First-principles data

Measurements on InTe (I4/mcm) find a bulk modulus of 28.7 GPa (high-pressure diffraction).
Q: What does PBEsol+D3(BJ) give for InTe in P6_3/mmc?
A: The bulk modulus is 30 GPa.

Experiment gives Si3N4 (P63/m) a volume of 10.40 Å³/atom (295 K, diffraction).
Q: What does PET-MAD-S 1.6+D3(BJ) (machine-learned potential) give for willemite-II Si3N4?
A: The volume is 9.5 Å³ per atom.

Task: estimate the DFT-LDA result for ordered W0.5Mo0.5Ge0.75Si1.25 in Pm (remark: doubtful: it includes the strain energy of another functional's geometry).
Answer: formation energy -0.34 eV per atom

Task: estimate the PBEsol0 result for ordered Sn0.375Ge0.625 in Pm (+4.5% shear strain between [100] and [010]).
Answer: theoretical band gap 1.07 eV

Q: What does GGA-PBE give for a sheet of Sn3Se5S (+2% biaxial strain in its plane)?
A: The hole mass (harmonic mean over directions) is 0.452 m_e, the energy relative to the unstrained cell is 7.141 meV/atom and the mean in-plane stress, positive in tension is 1.375 N/m.

Q: What does GGA-PBEsol give for Ge2CTe6 in C222?
A: The volume is 38.2 Å³ per atom.

Task: estimate the PET-OMat-S (machine-learned potential) result for MgCoTi2O6 in R3 (+1.2% uniaxial strain along [1-100]).
Answer: volume 10.6 Å³ per atom

Task: estimate the r2SCAN meta-GGA result for PtPd2Fe in Fmmm (spins alternating (001) planes).
Answer: magnetic moment 0.00 μB per atom

Q: What does DFT-LDA give for NaTlO in P63mc?
A: The electron effective mass is 0.25 electron masses.

Q: What does GGA-PBEsol give for NbTi3Si8 in C222?
A: The density of states within about 0.4 eV of the Fermi level is 0.286 states/eV per atom.

Task: estimate the GGA-PBEsol result for RuFe in P4/mmm (+0.5% uniaxial strain along [100]) (remark: doubtful; without LO-TO splitting).
Answer: highest zone-center phonon 164 cm⁻¹

Task: estimate the mBJ result for Th2N2Se in I4/mmm (on the lattice of Th2N2Te).
Answer: hole mass (harmonic mean over directions) 0.550 m_e

Q: What does PET-OMat-S (machine-learned potential) give for SnPdNiAg in P3m1?
A: The volume is 17.4 Å³ per atom.

In experiments on ZrTiSe4 (P2/m), the volume is 23.13 Å³/atom (diffraction).
Task: estimate the PET-OMAD-S (machine-learned potential) result for ZrTiSe4 in P-4m2.
Answer: volume 22.0 Å³ per atom

Task: estimate the GGA-PBEsol result for C40 TaSi2.
Answer: density of states within about 0.2 eV of the Fermi level 0.367 states/eV per atom

Task: estimate the PBE+D3(BJ) result for ordered InTe0.25Se0.375S0.375 in Pm.
Answer: theoretical band gap 0.45 eV

Q: What does r2SCAN+rVV10 give for TaTiGe2Si2 in F222 (-0.75% uniaxial strain along [100])?
A: The density of states within about 0.2 eV of the Fermi level is 0.268 states/eV per atom.

Q: What does LDA (VWN) give for SiC in P63/mmc (remark: doubtful: it includes the strain energy of another functional's geometry)?
A: The energy relative to the P3m1 structure is 490.1 meV/atom.

Q: What does GGA-PBEsol give for Ni7Fe3Mn2 in Fmmm (-1% biaxial strain in the (001) plane)?
A: The longest distance from Mn to its first shell of neighbours is 2.569 Å and the strain normal to the (001) plane is 0.750 %.

Q: What does SevenNet-0 (machine-learned potential) give for ordered AlAs0.25Sb0.75 in R3m?
A: The elastic constant C44 is 17.62 GPa.

Q: What does GGA-PBEsol give for GaAs (+2% biaxial strain in the (110) plane)?
A: The lowest optical phonon at the zone centre (negative if imaginary) is 248.2 cm⁻¹.

Q: What does GGA-PBE give for a sheet of AsSbSTe2 (-2% biaxial strain in its plane)?
A: The energy relative to the unstrained cell is 6.910 meV/atom and the mean in-plane stress, positive in tension is -2.022 N/m.

Measurements on ZrO2 (P42/nmc) find a highest zone-centre phonon of 648 cm⁻¹ (tetragonal, powder, Raman spectroscopy).
Task: estimate the DFT-LDA result for ZrO2 in P42/nmc (remark: without LO-TO splitting).
Answer: highest zone-center phonon 662 cm⁻¹

Task: estimate the r2SCAN meta-GGA result for HfFeCsF7 in Cmcm.
Answer: theoretical gap between filled and empty bands at the mesh's k-points, which can be wider than the band gap (0 if under 0.1 eV) 1.37 eV

Q: What does r2SCAN meta-GGA give for AlFeCrSb in P2_1 (+2% uniaxial strain along [001])?
A: The theoretical band gap is 0.00 eV.

Task: estimate the r2SCAN+rVV10 result for barium monoferrite (Fe2BaS4) (+0.8% biaxial strain in the (001) plane) (remark: doubtful).
Answer: electron effective mass 3.08 electron masses

Task: estimate the GGA-PBEsol result for VCa2N3 in C2/c (+2.25% biaxial strain in the (001) plane).
Answer: energy relative to the unstrained cell 7.844 meV/atom and mean in-plane stress, positive in tension 3.911 GPa

Measurements on unstrained AuK5As2 (P63/mmc) find a volume of 34.15 Å³/atom (diffraction).
Q: What does CHGNet 0.3.0 (machine-learned potential) give for AuK5As2 in P6_3/mmc (+0.8% biaxial strain in the (10-10) plane)?
A: The volume is 35.4 Å³ per atom.

Task: estimate the GGA-PBEsol result for InYAlN3 in P21.
Answer: electron effective mass 0.37 electron masses

Task: estimate the GGA-PBEsol result for ordered Hg0.5Zn0.5S0.5Se0.5 in P3m1.
Answer: lowest optical phonon at the zone centre (negative if imaginary) 16.89 cm⁻¹

As measured, Sc (P63/mmc) has a volume of 25.00 Å³/atom (diffraction).
Task: estimate the MACE-MPA-0 (machine-learned potential) result for Sc in P6/mmm.
Answer: volume 24.2 Å³ per atom

Task: estimate the GGA-PBEsol result for HgTe in P3_221 (+2.25% biaxial strain in the (0001) plane, other dimensions held).
Answer: lowest optical phonon at the zone centre (negative if imaginary) 18.03 cm⁻¹